MACE-MPA-0 (machine-learned potential) gives cubic CuO (space group F-43m) (remark: without LO-TO splitting) a highest zone-center phonon of 294 cm-1. Measurements on CuO (monoclinic tenorite, C2/c) find a highest zone-centre phonon of 633.5 cm⁻¹ (powder, in situ Raman). r²SCAN gives rhombohedral BeZn3S4 (space group R3m) (+0.8% uniaxial strain along [1-100]) (remark: without LO-TO splitting) a highest zone-center phonon of 594 cm-1. GGA-PBEsol predicts that triclinic Ga2Si2S3O3 (space group P1) (on the lattice of Al2Si2S3O3) (remark: without LO-TO splitting) has a highest zone-center phonon of 882 cm-1. GGA-PBEsol gives rhombohedral MgLa2GeO6 (space group R-3) (at 10 GPa) (remark: without LO-TO splitting) a highest zone-center phonon of 769 cm-1. r²SCAN gives tetragonal CsLiI2 (space group P4/nmm) (+3% uniaxial strain along [001], other dimensions held) (remark: without LO-TO splitting) a highest zone-center phonon of 305 cm-1. r²SCAN predicts that rhombohedral Cd4Zn3Te7 (space group R3m) (remark: without LO-TO splitting) has a highest zone-center phonon of 191 cm-1. GGA-PBEsol gives LiCaBN2 (space group I-4m2) (remark: without LO-TO splitting) a highest zone-center phonon of 1678 cm-1. DFT-LDA predicts that monoclinic SbSBr (space group C2/m) (at 8 GPa) (remark: without LO-TO splitting) has a highest zone-center phonon of 338 cm-1. PET-OMat-S+D3(BJ) (machine-learned potential) predicts that monoclinic In2Al3GaAs4P2 (space group Cm) (at 2 GPa) (remark: without LO-TO splitting) has a highest zone-center phonon of 404 cm-1. GGA-PBEsol gives tetragonal BaCu2O2 (space group I4_1/amd) (+6.75% shear strain between [001] and [100]) (remark: without LO-TO splitting) a highest zone-center phonon of 612 cm-1. GGA-PBEsol gives HfZr4Zn (space group P4/mmm) (remark: without LO-TO splitting) a highest zone-center phonon of 185 cm-1. HSE predicts that rhombohedral Ti2CrN (space group R-3m) (on the lattice of Zr2CrN) (remark: without LO-TO splitting) has a highest zone-center phonon of 454 cm-1.